Computed values

According to HSE06@PBE, GaAl3O6 (R-3, no. 148) (in the InAl3O6 lattice) has a calculated minimum direct band gap of 5.530 eV. When GaAl3O6 (alloy, R-3c) is measured, the band gap is 7.88 eV (film, XPS energy-loss onset). According to PBEsol, 6H-rubidium magnesium fluoride (+2.4% (0001) biaxial strain) has an average volume per atom of 14.4 A^3/atom. According to PET-OMat-S (machine-learned potential), titanium aluminide (TiAl) (Pmm2, no. 25) has an average volume per atom of 16.5 A^3/atom. According to PBEsol, manganese(II) titanate-I (-1.5% (0001) biaxial strain) has a maximum local spin moment of 4.193 Bohr magnetons and a half-trace of the in-plane stress tensor (compression negative) of -5.225 GPa. In experiments on unstrained MnTiO3 (I, R-3), the ordered moment is 4.55 μB (for Mn, neutron diffraction). At the PBE+D3(BJ) level, InGaSe2 (P-6m2, no. 187) (+1.6% biaxial strain in (0001), no Poisson relaxation) shows an elastic strain energy of 3.774 meV/atom and a half-trace of the in-plane stress tensor (compression negative) of 1.441 GPa. At the SevenNet-0 (machine-learned potential) level, HfNbO4 (Cmmm, no. 65) shows an E_f of -2.96 eV atom⁻¹. According to PET-OMAD-S (machine-learned potential), W3GeSi5 (Cm, no. 8) has an average volume per atom of 13.6 A^3/atom. According to r2SCAN, Y2MnFeO6 (P-6m2, no. 187) (under 8 GPa pressure) (remark: not the ground state; doubtful) has a DOS within ~0.2 eV of E_F of 0.141 states/eV per atom and a spin polarisation of the electronic states near the Fermi level of 26.73 %. According to LDA, Ge2Ga2Te5 (P-3m1, no. 164) has a DOS within ~0.2 eV of E_F of 0.387 states/eV per atom. At the PBE level, ZrWN2 (P-3m1, no. 164) shows a DOS within ~0.2 eV of E_F of 0.290 states/eV per atom. At the WC level, InAgSe (P4/mmm) (on the lattice of InNaSe) (remark: doubtful) shows a DOS within ~0.2 eV of E_F of 0.365 states/eV per atom and an average Fermi velocity of 6.152 10⁵ m/s. At the PBE level, orthorhombic magnesium silicon nitride (uniaxial strain ∥ [100]: -1%) shows a hole effective mass (harmonic mean over directions) of 1.443 m_e, an elastic strain energy of 0.846 meV/atom and a uniaxial normal stress (compression negative) of -2.403 GPa.